DFT results

With mTASK, we obtain for the (100) surface plane of AgAuZr2 (space group I4/mmm) (slab thickness = 10.6 Å) a theoretical E_gap of 0.00 eV.
Calculations on the (001) surface plane of Bi2SSe2 (space group Pnma) (slab thickness = 5.8 Å) with r2SCAN meta-GGA yield a theoretical E_gap of 0.98 eV.
With HISS, we obtain for TiGeO4 (space group C2/m) a theoretical E_gap of 5.37 eV.
With HISS+SOC, we obtain for the (100) surface of KGeNO (space group Pca21) (8.6 Å film) a theoretical E_gap of 4.30 eV.
Calculations on Sn2Pd6Si (space group P-62m) with vdW-DF-cx yield a theoretical E_gap of 0.00 eV.
With DFT (PBEsol), we obtain for the (100) surface plane of Ag3Ti2 (space group P4/nmm) (slab thickness = 10.0 Å) a theoretical E_gap of 0.00 eV.
With DFT (PBEsol), we obtain for a (11-20) surface slab of TlK (~11 Å thick, outermost Tl replaced by Hg) a theoretical E_gap of 0.00 eV.
Measurements on bulk HfO2 (monoclinic, P21/c) find a band gap of 6.0 eV (approximate). With HSE06 hybrid DFT, we obtain for the (101) surface plane of tetragonal hafnia (slab thickness = 11.7 Å) a theoretical E_gap of 5.93 eV.
Calculations on the (100) surface plane of PtRh2 (space group I4/mmm) (slab thickness = 6.8 Å) with r²SCAN+SOC yield a theoretical E_gap of 0.00 eV.
Calculations on Cu2AuAgPt3 (space group P1) with HISS yield a theoretical E_gap of 0.00 eV.
Experimentally, Cu2GeS3 (Cc) has a band gap of 1.59 eV (exciton photoluminescence). With r²SCAN+D3(BJ)-ATM, we obtain for monoclinic copper germanium sulfide (space group Cc) a theoretical E_gap of 0.48 eV.
With r²SCAN+SOC, we obtain for Nb2Ti2C3 (space group C2/m) a theoretical E_gap of 0.00 eV.
With DFT-LDA, we obtain for Zr2CrZn (space group P4/mmm) a theoretical E_gap of 0.00 eV.
With TASK, we obtain for antimony oxysulfide (Sb2OS2) (space group Cmc2_1) a theoretical E_gap of 1.10 eV.
Calculations on the (110) surface plane of RhAgCs2F6 (space group Fm-3m) (slab thickness = 9.3 Å) with HSE12 yield a theoretical E_gap of 3.62 eV.
With r²SCAN+rVV10, we obtain for the (101) surface of BiTeS2O (space group P4/nmm) (11.3 Å film) a theoretical E_gap of 0.00 eV.
Calculations on the (11-20) surface plane of Ga4InPSb4 (space group R3m) (slab thickness = 6.4 Å) with BLYP yield a theoretical E_gap of 0.32 eV.
With optB88-vdW, we obtain for Hf4SnS10 (space group C2/m) a theoretical E_gap of 0.89 eV.
With HSE06 hybrid DFT, we obtain for the (001) surface plane of AuCsSe3 (space group C2/c) (slab thickness = 14.1 Å) a theoretical E_gap of 2.39 eV.
With r2SCAN meta-GGA, we obtain for PrLiIn5 (space group P4/mmm) a theoretical E_gap of 0.00 eV.
With HSE03, we obtain for the (001) surface plane of Sn2CaTe3 (space group Immm) (slab thickness = 13.4 Å) a theoretical E_gap of 0.44 eV.
With HSE06 hybrid DFT, we obtain for the (10-10) surface plane of CoTa (space group P6_3/mmc) (slab thickness = 12.9 Å) a theoretical E_gap of 0.00 eV.
With SCAN0, we obtain for Bi4As4Se8Te3S (space group Pm) a theoretical E_gap of 1.27 eV.
Calculations on LaRhGe (space group C2/m) with HSE06 hybrid DFT yield a theoretical E_gap of 0.00 eV.
With optPBE-vdW, we obtain for MoNb2TaAs4 (space group P1) a theoretical E_gap of 0.00 eV.
Calculations on Ga2PdSr (space group R-3m) with DFT-LDA yield a theoretical E_gap of 0.00 eV.
Calculations on In2Sn7 (space group P-31m) with DFT (PBEsol) yield a theoretical E_gap of 0.00 eV.
With r2SCAN meta-GGA, we obtain for the (100) surface plane of SnScSr (space group P4/nmm) (slab thickness = 9.5 Å) (remark: doubtful: the gap is so narrow that the bands may be crossed or inverted) a theoretical E_gap of 0.05 eV.
Calculations on the (010) surface plane of Ca5SrO6 (space group C2/m) (slab thickness = 15.4 Å) with HSE06 hybrid DFT yield a theoretical E_gap of 3.32 eV.
With HSE06 hybrid DFT, we obtain for the (111) surface of Sc6Sn2O (space group Fm-3m) (20.5 Å film) a theoretical E_gap of 0.00 eV.
With r²SCAN+D3(BJ), we obtain for a sheet of Pt4S5Te3 (space group Pm) (1 layer) a theoretical E_gap of 0.79 eV.
With HSE06 hybrid DFT, we obtain for a (110) film of PdNi2Zn3 (about 8 Å thick, with Mn for the outermost Ni) a theoretical E_gap of 0.00 eV.